DFT results

K2PbPBr (Cmmm) / HSE (remark: doubtful: the step to a band edge, which was taken from another method's bands, may not hold here) / calculated band gap 0.0 eV
LaSO (Cmce), (110) surface, 5.4 Å film / GGA-PBE / calculated band gap 2.1 eV [observed: LaSO (Cmce): optical gap = 2.56 eV (the onset of absorption within the sulphur pairs, at an unstated temperature, by diffuse reflectance, on a powder)]
PbMg5S2Se4 (Cm) / PBE+D3 / calculated band gap 1.6 eV
cubic ScCsBr3 (Pm-3m) / GGA-PBE / calculated band gap 0.0 eV
NaBiS2 (R-3m), (11-20) surface, 8.0 Å film / HSE / calculated band gap 2.5 eV [observed: NaBiS2 (alloy, Fm-3m): band gap = 1.4 eV (nanostructure, optical absorption)]
rhombohedral In5NP2As2(11-20) surface (R3m), thickness t = 8.3 Å / GGA-PBE / calculated band gap 0.7 eV
monoclinic AlGa3In2N6 (Cm) / AM05 / calculated band gap 0.7 eV
trigonal InScN2(11-20) surface (P3m1), thickness t = 3.5 Å / HSEsol / calculated band gap 2.5 eV